crystal & space group & system & lab value & theory & remark & maximum local spin moment [Bohr magnetons] \\
\hline
Ni5CrO8 & R-3m & - & - & PBE+U & - & 2.780 \\
KCoF3 & P4/mmm & at 6 GPa & KCoF3 (P4/mmm) at ambient pressure: ordered moment = 3.33 μB (powder, for Co, neutron diffraction) & HSE03 & - & 2.762 \\
Li2MnV3O8 & R3m & at 2 GPa, started as R3m & - & LAK & - & 4.261 \\
TiYTa2O8 & C2 & - & - & PBE0+D3(BJ) & - & 0.761 \\
ScNi4Zn8 & I4/mmm & - & - & GGA-PBE & - & 0.000 \\
Mn2P2S3Se3 & Cm & - & MnPS1.5Se1.5 (alloy, layered rhombohedral, MnPSe3 type, R-3): ordered moment = 4.37 μB (for Mn, 15 K, neutron magnetic PDF) & LDA+U & - & 4.301 \\
CrTaO4 & I4_1md & - & - & HSE & - & 2.886 \\
BaGdAgTe3 & Cmcm & - & - & PBE+U & - & 6.880 \\
Mg2FeOF4 & Cmcm & - & - & r²SCAN & - & 3.660 \\
Sr2NiTeO6 & I4/m & - & - & HSE & not the ground state & 1.730 \\
Sr3Mn2O5 & Immm & - & - & r²SCAN & - & 3.760 \\
Eu2OI2 & Ibam & - & - & PBE+U & - & 6.740 \\